IrSe$_{2}$ (iridium diselenide) (P4$_{2}$/mnm) by PET-MAD-S 1.6 (machine-learned potential) => volume 20.5 Å³ per atom [measured: IrSe2 (Pnma): volume = 19.35 Å³/atom (diffraction)]
Nb-Ni compound Nb$_{5}$Ni (Cmmm), -2% isotropic strain within the (001) plane by PBEsol => lowest optical phonon at the zone centre (negative if imaginary) 100.4 cm⁻¹
CaScCu2Ga2 (P-3m1) by HSE06 => formation energy -0.48 eV per atom
lead zinc selenide Pb$_{5}$ZnSe$_{6}$ (C2/m) by PBEsol => formation energy -0.49 eV per atom
orthorhombic copper germanide, biaxially strained by +1.5% in the (001) plane, cell otherwise fixed by LDA => density of states within about 0.2 eV of the Fermi level 0.275 states/eV per atom
tetragonal NaCs2AsBr2Cl4 (I4/mmm, No. 139) by r2SCAN-L => hole mass (harmonic mean over directions) 2.705 m_e
Zr5TiSn2 (I4/mmm), +1.5% shear strain between [001] and [110] by PET-OMat-S (machine-learned potential) (remark: without LO-TO splitting) => highest zone-center phonon frequency 200 cm⁻¹
NbMnFe (Imma) by PBEsol => density of states within about 0.2 eV of the Fermi level 1.266 states/eV per atom, shear modulus (Hill average) 110.4 GPa, Young's modulus (Hill average) 291.3 GPa, Poisson's ratio (Hill average) 0.320, longitudinal speed of sound in a polycrystal 6.794 km/s, transverse speed of sound in a polycrystal 3.498 km/s
Zn-Sc-Zr compound ZnScZr$_{2}$ (P4mm) by PBEsol => elastic constant C13 80.90 GPa, elastic constant C33 108.1 GPa, elastic constant C44 53.93 GPa, Drude plasma energy (mean over directions) 2.604 eV, Drude plasma energy (in the basal plane) 2.988 eV, Drude plasma energy (along c) 1.577 eV
MgSb$_{2}$O$_{6}$ (magnesium antimonate) (P-31m) by PBEsol => lowest optical phonon at the zone centre (negative if imaginary) 116.5 cm⁻¹, mean electronic relative permittivity 3.892, long-wavelength refractive index (mean over directions) 1.973, birefringence (extraordinary less ordinary index) -0.207 [measured: MgSb2O6 (bystromite, P42/mnm): refractive index = 1.885 (at 589 nm)]
CaNiGa2 (Cmcm) by WC => density of states within about 0.2 eV of the Fermi level 0.458 states/eV per atom
Al$_{4}$Ge$_{3}$P$_{4}$Si (Cm) by HSE06 => computed band gap 1.29 eV
Al$_{2}$In$_{2}$P$_{3}$Sb (Cm) by r²SCAN => mean distance from the P site to its 4 nearest neighbours 2.489 Å
Ag-Cu compound Ag$_{3}$Cu (P4/mmm) by MACE-MPA-0 (machine-learned potential) => formation energy 0.05 eV per atom
Si5C (P-6m2), -1% uniaxial strain along [1-100] by r²SCAN => volume 16.6 Å³ per atom
Au-Cu-In compound Au$_{2}$Cu$_{3}$In (P-6m2) by r²SCAN => density 12.24 g/cm³, mean distance to the nearest neighbour 2.619 Å, lattice constant a 2.874 Å, lattice constant c 13.27 Å, mean distance from the Cu site to its 12 nearest neighbours 2.714 Å
lanthanum lutetium oxide La$_{4}$Lu$_{2}$O$_{9}$ (P-3m1) by DD-RSH-CAM => computed band gap 6.64 eV
Hf-Pt-Al compound Hf$_{6}$PtAl$_{2}$ (P-62m), -2% isotropic strain within the (11-20) plane by PBEsol => lowest optical phonon at the zone centre (negative if imaginary) 79.78 cm⁻¹
cadmium manganese telluride CdMnTe$_{2}$ (Pmm2) by MACE-MPA-0 (machine-learned potential) (remark: not the ground state) => lowest optical phonon at the zone centre (negative if imaginary) 25.87 cm⁻¹
WFe2Ni (P4/mmm), at 7.5 GPa by PBEsol => net magnetic moment 0.00 μB per atom
AsGaInSb (Pmm2), -4.5% uniaxial deformation along [100] by LDA (remark: without LO-TO splitting) => highest zone-center phonon frequency 248 cm⁻¹
In2GaP2As (C2) by PBEsol+D3 (remark: doubtful: it includes the strain energy of another functional's geometry) => formation energy -0.25 eV per atom
potassium thallium zinc fluoride KTlZn$_{2}$F$_{6}$ (Fm-3m) by optB88-vdW => formation energy -2.59 eV per atom
LaCo2Ga2B (P4/mmm) by HSE06 => computed band gap 0.00 eV
Li2RbPSeS3 (Cm) by r²SCAN => formation energy -1.09 eV per atom
V5Mo3 (P4/mmm) by HSEsol+SOC => computed band gap 0.00 eV
Re$_{3}$S$_{5}$Te (Cm) by r2SCAN+D3(BJ) => density of states within about 0.2 eV of the Fermi level 0.469 states/eV per atom
rubidium lithium rhodium fluoride Rb$_{2}$LiRhF$_{6}$ (Fm-3m) by HSE06 => computed band gap 4.44 eV
rubidium gold fluoride Rb$_{2}$AuF (Cmcm) by r²SCAN => lowest optical phonon at the zone centre (negative if imaginary) -55.23 cm⁻¹
CSi$_{5}$Ti$_{8}$ (I-4) by PET-OMat-S (machine-learned potential) => elastic constant C44 48.29 GPa, Poisson's ratio (Hill average) 0.268, longitudinal speed of sound in a polycrystal 7.343 km/s, transverse speed of sound in a polycrystal 4.135 km/s, elastic Debye temperature 557.6 K
MoSTe (C2/m), in the HfSTe lattice by rev-vdW-DF2 => density of states within about 0.2 eV of the Fermi level 0.986 states/eV per atom, largest spin moment on one atom 0.000 μB
chalcopyrite AgTlSe2 (I-42d), -2.25% biaxial strain in the (100) plane by HSE06 => energy relative to the unstrained cell 3.716 meV/atom, mean in-plane stress, positive in tension -0.917 GPa